DFT results

crystal	symmetry	case	method	result	measured
ZrSn2S6	-	ultrathin sheet, both in-plane lattice constants changed by +1%	PBE	nearest-neighbor distance averaged over all atoms 2.591 angstrom; vertical distance between the top and bottom atoms 2.942 angstrom; shortest Zr–neighbor distance in the first coordination shell 2.583 angstrom; maximum first-shell Zr–neighbour separation r_max 2.637 angstrom	-
zinc blende boron nitride	-	-1.6% isotropic strain within the (001) plane	r2SCAN	average volume per atom 5.7 Å³ per atom	unstrained BN (F-43m): volume 5.91 Å³/atom (diffraction)
LiAlC	#194	-	PBE	average volume per atom 12.1 Å³ per atom	-
Sr2NbTiO6	P4/mmm	+1.5% biaxial strain in the (001) plane	PBE	density of electronic states g(E) within roughly 0.2 eV on either side of the Fermi level 0.206 states/eV per atom	-